DFT results

## In3ZnAu2 (Pn-3m, No. 224)
optPBE-vdW results
density of states within about 0.4 eV of the Fermi energy: 0.371 states/eV per atom

## InCuTe2 (Pmn2_1, No. 31), biaxially strained by +3% in the (001) plane, cell otherwise fixed
PET-OMAD-S (machine-learned potential) results
strain energy per atom: 15.23 meV atom⁻¹
average in-plane stress (tensile positive): 2.572 GPa

## Bi2Ba2O5 (P2_1/c, No. 14)
PBEsol0 results
optical absorption threshold at 10 per micron: 4.562 eV
589 nm reflectivity: 13.47 %
RI at 589 nm: 2.160
k (589 nm): 0.000
RI at 193 nm: 2.507
k (193 nm): 1.256

## AlYN2 (C2/m, No. 12)
PET-OMAD-S (machine-learned potential) results
atomic volume: 11.6 Å3/atom

## Mo2W2SeTe7 (P3m1, No. 156), -1% uniaxial strain parallel to [1-100]
HSE06 results
calculated energy gap: 0.85 eV

## Sn2ZrHf2Se10 (P-3m1, No. 164)
optB88-vdW results
remark: doubtful: it includes the strain energy of another functional's geometry
ΔH_f: -1.00 eV/atom

## cubic BiAgCs2Br6, biaxially strained by +3% in the (111) plane, cell otherwise fixed
PBEsol results
average nearest-neighbour interatomic distance: 3.066 Å
minimum first-shell coordination distance d_min of Br: 2.828 Å
longest Br–X distance (X = first-shell neighbor): 2.878 Å

## KH2OCl (Pmma)
MACE-MPA-0+D3(BJ) (machine-learned potential) results
VRH shear modulus G: 5.45 GPa
VRH Young's modulus: 14.76 GPa
Poisson's ratio (Voigt–Reuss–Hill average): 0.354
longitudinal wave velocity of the polycrystalline aggregate: 3.791 km s⁻¹
polycrystalline shear wave velocity: 1.801 km s⁻¹
θ_D from the mean sound velocity: 228.9 K

## Zr2SnB (R-3m)
MACE-MPA-0 (machine-learned potential) results
ΔH_f: -0.56 eV/atom

## SbSeCl (P6_3mc, No. 186)
MACE-MPA-0+D3(BJ) (machine-learned potential) results
VRH shear modulus G: 8.75 GPa
VRH Young's modulus: 22.83 GPa
single-crystal elastic constant C11: 45.21 GPa
single-crystal elastic constant C12: 23.68 GPa
single-crystal elastic constant C13: 8.15 GPa
single-crystal elastic constant C33: 22.40 GPa

## In2CuAg2 (I4mm, No. 107)
PBEsol results
calculated energy gap: 0.00 eV

## ScMnCl5 (C2/c), spins parallel
HSE06 results
net magnetic moment μ: 0.71 μB/atom

## Ni5Pt2Mn2 (C2/m, No. 12)
MACE-MPA-0 (machine-learned potential) results
frequency of the lowest Γ-point optical mode (negative values denote imaginary frequencies): 64.57 cm^-1

## HgCd4S4Te (Imm2, No. 44)
r²SCAN results
VRH shear modulus G: 15.54 GPa
VRH Young's modulus: 42.63 GPa
Poisson's ratio (Voigt–Reuss–Hill average): 0.372
longitudinal wave velocity of the polycrystalline aggregate: 3.720 km s⁻¹
polycrystalline shear wave velocity: 1.681 km s⁻¹

## ZrTiMoPd (P4mm)
mBEEF results
atomic volume: 16.9 Å3/atom

## MgBe2Zn2S5 (R3m)
r²SCAN results
atomic volume: 18.1 Å3/atom

## Ba6SSe3Te2 (C2/m), -2.4% biaxial strain in the (100) plane
PBEsol results
strain energy per atom: 14.81 meV atom⁻¹
average in-plane stress (tensile positive): -2.776 GPa

## CuNi4Pt5 (P4/mmm, No. 123)
PBEsol results
atomic volume: 12.9 Å3/atom

## Pb2RhHf6 (P-62m, No. 189), +2% uniaxial strain parallel to [0001]
r²SCAN results
atomic volume: 21.7 Å3/atom

## AlNb3 (P4/mmm, No. 123), strained +4.5% in shear between [110] and [001]
PBEsol results
density of states within about 0.2 eV of the Fermi energy: 0.654 states/eV per atom
strain energy per atom: 6.131 meV atom⁻¹
τ: 2.678 GPa

## Fe6BP2 (P-62m, No. 189), ferromagnetically ordered
RPA@PBEsol results
remark: doubtful: it includes the strain energy of another functional's geometry
ΔH_f: -0.33 eV/atom

## C7H9NO2S (P1, No. 1), (100)-plane biaxial strain: -0.75%
r²SCAN+D3(BJ) results
unit-cell parameter a: 5.035 Å
b: 8.108 Å
c lattice constant: 9.609 Å
theoretical density: 1.520 g/cm^3
average nearest-neighbour interatomic distance: 1.160 Å
minimum first-shell coordination distance d_min of C: 1.081 Å
experiment: C7H9NO2S (P1): a = 5.156, b = 8.325, c = 9.858 Å (single crystal, 295 K, single-crystal X-ray diffraction, on the paper's own axes)

## PtPdRb2O4 (Amm2, No. 38), (100)-plane biaxial strain: -2.4%
r²SCAN results
atomic volume: 20.6 Å3/atom

## NpNi2Ge2 (P4/mmm)
PBEsol results
density of states within about 0.4 eV of the Fermi energy: 1.791 states/eV per atom
maximum local spin moment: 3.551 μB

## CoNaCs2C6N6 (Fm-3m, No. 225), biaxially strained by +3.6% in the (001) plane, cell otherwise fixed
DD-r²SCANH results
calculated minimum vertical band gap: 9.960 eV

## Ba2ZrGeO6 (P4/mmm), P4/mmm order with 33% unlike pairs
rigid-ion Morse (force field) results
energy difference ΔE with respect to the Fm-3m ordered configuration: 34.34 meV atom⁻¹

## Rh12Mn2WCr (I4/mmm, No. 139)
PBEsol results
density of states within about 0.4 eV of the Fermi energy: 0.929 states/eV per atom
spin polarization P close to the Fermi level: 30.81 %
maximum local spin moment: 3.101 μB

## Ni12Pt3Co (P4/mmm, No. 123)
PET-OMat-S (machine-learned potential) results
ΔH_f: -0.05 eV/atom

## AlMoO2 (R-3m, No. 166)
PET-OMAD-S (machine-learned potential) results
atomic volume: 10.8 Å3/atom

## RhPtW6 (P4/mmm, No. 123), at 4.5 GPa
PBEsol results
atomic volume: 15.1 Å3/atom

## GaInAs2 (R-3m, No. 166), (11-20)-plane biaxial strain: -0.75%
r²SCAN results
density of states within about 0.2 eV of the Fermi energy: 0.521 states/eV per atom
mean carrier speed at the Fermi energy: 7.664 10⁵ m/s
strain energy per atom: 0.850 meV atom⁻¹
average in-plane stress (tensile positive): -0.858 GPa

## AlCuTe2 (I-42d, No. 122), -0.75% uniaxial strain parallel to [001]
HSE06 results
electron band mass: 0.14 m_e